DFT results

BeB₂C₂ in P2₁2₁2₁; a learned potential, Reuss's bound at 300 K, on a structure that the potential relaxed and DFT didn't; MLIP-predicted bulk modulus (Reuss average) at room temperature: 155.2 GPa
HfTiO₄ in C2/c; r2SCAN; lattice thermal conductivity along the most conductive direction at room temperature (BTE, r2SCAN): 7.81 W/(m K); phonon mean free path at which the normalized cumulative κ_L reaches 0.5 (BTE with r2SCAN, T = 300 K): 32.7 nm; isotopically pure average lattice thermal conductivity at room temperature (r2SCAN, BTE): 6.61 W/(m K); four-phonon scattering rate of heat-carrying phonons normalized to their total rate at room temperature (Boltzmann equation, r2SCAN functional): 5 %
LiCa₂AlH₂ in P4̄m2; r2SCAN; mass density: 1.63 g/cm³; E_hull (compound itself excluded from the hull): 138 meV atom⁻¹; cohesive energy (E_coh): 2.63 eV/atom; electronic density of states at the Fermi level N(E_F): 0.24 per eV per atom
LaIrC in P2₁3; r2SCAN; mass density: 11.24 g/cm³; E_hull (compound itself excluded from the hull): 230 meV atom⁻¹; cohesive energy (E_coh): 6.55 eV/atom; electronic density of states at the Fermi level N(E_F): 0.46 per eV per atom
LuNiGa4 in Cmcm; PBEsol; cell volume per atom: 16.1 Å³ per atom
ThSeS in P2₁/m; HSE06; theoretical band gap: 3.40 eV
Rb2TeO4 in Fd-3m; DD-r2SCANH with spin-orbit coupling; energy by which the lowest direct gap exceeds the band gap with the DD-r2SCANH functional: 0.19 eV
3R-TaS2 in R3m; rev-vdW-DF2; net magnetization: 0.00 μB per atom
YPd₂Be₅ in C2/m; r2SCAN; E_form: -0.39 eV/atom
LiPt₂ in Fd3̄m; r2SCAN; cell volume per atom: 16.7 Å³ per atom; vs measured: volume = 18.29 Å³/atom (diffraction)
CaAc₂Te₄ in I4̄2d; DD-r2SCANH with spin-orbit coupling; theoretical band gap: 2.09 eV
K₂Bi₂Ta₂WO₁₂ in R3̄; r2SCAN; theoretical band gap: 2.87 eV